Crystal & Space group & System & Functional & Remark & Result & measured \\
\hline
trigonal BiSF & P3m1 & - & r2SCAN+D3(BJ) & - & ΔH$_f$ -1.39 eV atom⁻¹ & - \\
monoclinic RbKMoCl$_4$Br$_2$ & C2 & uniaxially strained by -2.4% along [001] & DFT-r2SCAN & - & volume per atom 29.3 Å³ per atom & - \\
CuCdGe2As4 & I-4 & +1.2% biaxial strain in the (001) plane & PET-MAD-S 1.6 (machine-learned potential) & - & volume per atom 23.4 Å³ per atom & - \\
orthorhombic Fe$_3$Pt$_2$PdNi$_6$ & Pmm2 & - & DFT-r2SCAN & - & net magnetic moment μ 1.27 μB/atom & - \\
orthorhombic W$_4$ReMo$_3$Sn$_4$ & Amm2 & (100)-plane biaxial strain: +1.5% & DFT-r2SCAN & - & lattice constant a 4.456 Å; unit-cell edge length b 4.566 Å; c 22.32 Å; density ρ 12.31 g/cm³; mean distance to the closest neighbouring atom 2.738 Å; shortest Re nearest-neighbour distance 2.647 Å & - \\
La2Hf2O5Se2 & I4/mmm & +0.75% biaxial strain in the (001) plane & HSE03 & - & theoretical minimum direct band gap 2.672 eV & - \\
W2SSeTe2 & P3m1 & - & r2SCAN+rVV10 & - & lattice constant a 3.379 Å; c 13.57 Å; density ρ 9.082 g/cm³; mean distance to the closest neighbouring atom 2.594 Å & - \\
orthorhombic HfSn$_2$SiO$_8$ & Pmmn & - & DFT-r2SCAN & - & directional harmonic mean hole mass ⟨1/m$_h$*⟩⁻¹ 1.706 m0 & - \\
rhombohedral CaFe$_3$O$_4$ & R$\bar{3}$c & - & PBE+U & - & theoretical E$_{CBM}$ − E$_{VBM}$ over the mesh k-points only (may exceed the true E$_g$, taken as 0 if below 0.1 eV) 1.85 eV & - \\
tetragonal V$_7$Ru & I4/mmm & uniaxially strained by -4.5% along [001] & DFT-PBEsol & - & density of states N(E) averaged over approximately E$_F$ ± 0.2 eV 0.954 states/eV per atom; strain energy 20.65 meV per atom; stress along the uniaxial loading direction (positive for tension) -12.33 GPa & - \\
tetragonal MgIr$_2$Ga$_2$ & P4/mbm & - & DFT-PBEsol & - & volume per atom 15.1 Å³ per atom & - \\
tetragonal CrN & I4/mmm & uniaxially strained by -3% along [100], zero transverse strain & DFT (LDA) & - & density of states N(E) averaged over approximately E$_F$ ± 0.4 eV 0.792 states/eV per atom; largest on-site spin moment 1.889 μ_B & unstrained CrN (orthorhombic antiferromagnetic, Pnma): ordered moment = 2.36 μB (for Cr, neutron diffraction) \\
tetragonal Sc$_2$RuAu & P4$_2$/mmc & - & PET-OMAD-S (machine-learned potential) & - & S-wave velocity of the polycrystalline material 2.352 km s⁻¹; Debye temperature Θ$_D$ from the average sound velocity 303.7 K & - \\
In2PbC & P63/mmc & - & DFT-HSE06 & - & theoretical bandgap energy 0.00 eV & - \\
trigonal Nb$_5$Mo & P$\bar{3}$m1 & - & DFT-r2SCAN & - & elastic stiffness coefficient c$_{33}$ 207.4 GPa; elastic stiffness coefficient c$_{44}$ 52.32 GPa; Poisson's ratio (Hill) 0.440; longitudinal sound speed in the polycrystalline material 4.987 km s⁻¹; S-wave velocity of the polycrystalline material 1.637 km s⁻¹; Debye temperature Θ$_D$ from the average sound velocity 213.5 K & - \\
TaNb6Co6 & R-3m & +1.5% biaxial strain in the (10-10) plane & DFT-r2SCAN & - & density of states N(E) averaged over approximately E$_F$ ± 0.4 eV 1.047 states/eV per atom; strain energy 8.089 meV per atom; ⟨σ$_∥$⟩ (tension positive) 6.139 GPa & - \\
Cd3Mg3S2Te4 & P3m1 & - & DFT-HSE06 & - & ΔH$_f$ -0.87 eV atom⁻¹ & - \\
trigonal Ir$_7$Fe$_2$ & P$\bar{3}$1m & - & PET-OMat-S (machine-learned potential) & not the ground state & elastic stiffness coefficient c$_{44}$ 147.2 GPa; Poisson's ratio (Hill) 0.021; longitudinal sound speed in the polycrystalline material 4.260 km s⁻¹; S-wave velocity of the polycrystalline material 2.980 km s⁻¹; Debye temperature Θ$_D$ from the average sound velocity 400.0 K & - \\
tetragonal YZnSn$_2$ & P4/nmm & - & DFT-r2SCAN & - & ΔH$_f$ -0.49 eV atom⁻¹ & - \\
tetragonal Nb$_2$MnFeIr$_2$Al$_2$ & P$\bar{4}$m2 & - & HISS & doubtful: the cells may be in different spin or electronic states, so their differences needn't come from the stated change & theoretical bandgap energy 0.00 eV & - \\
trigonal RuCo$_2$NiAl$_2$ & P3m1 & under 2.5 GPa & DFT (LDA) & - & density of states N(E) averaged over approximately E$_F$ ± 0.2 eV 1.043 states/eV per atom; spin polarisation near the Fermi level 8.18 %; largest on-site spin moment 0.311 μ_B & - \\
CSe2 & Cmce & - & r2SCAN+D3(BJ) & - & theoretical bandgap energy 2.14 eV & - \\
triclinic KHTeO$_3$ & P$\bar{1}$ & - & SCAN & - & directional harmonic mean hole mass ⟨1/m$_h$*⟩⁻¹ 2.893 m0 & - \\
C6H6In2I2Se4 & P-1 & at 1 GPa & r2SCAN+D3(BJ) & - & volume per atom 18.0 Å³ per atom & - \\